1. Sn6NiLa2 in #38: DFT (r2SCAN) bulk modulus B_0 65 GPa
2. CaMg2Sb2 in P-3m1: DFT (r2SCAN) bulk modulus B_0 43 GPa
3. GaRhY in #62: DFT (PBEsol) bulk modulus B_0 121 GPa
4. Hg2SiSe2S2 in #5: r2SCAN+rVV10 bulk modulus B_0 40 GPa
5. Hf3AlN2 in #194: DFT (r2SCAN) bulk modulus B_0 193 GPa
6. Bi2CoMnO6 in C2/c: r2SCAN+U bulk modulus B_0 131 GPa
7. NbTi3C4 in #166: DFT (r2SCAN) bulk modulus B_0 275 GPa
8. SrCo4Te4O12Cl2 in #15: r2SCAN+U+rVV10 bulk modulus B_0 43 GPa
9. MnPd2 in Pnma: DFT (r2SCAN) bulk modulus B_0 154 GPa
10. BeTa2Si in #11: DFT (r2SCAN) bulk modulus B_0 216 GPa
11. Ba3SiI2 in Fddd: r2SCAN+rVV10 bulk modulus B_0 22 GPa
12. Si2TeSe in #166: DFT (r2SCAN) bulk modulus B_0 60 GPa
13. CsCl-type RuSc: DFT (r2SCAN) bulk modulus B_0 152 GPa
14. V2Zr2C3 in #166: DFT (r2SCAN) bulk modulus B_0 215 GPa
15. Li3P11 in Cm: r2SCAN+rVV10 bulk modulus B_0 36 GPa
16. B2 CoAl in Pm-3m: DFT (r2SCAN) bulk modulus B_0 177 GPa; vs experiment: bulk modulus = 162 GPa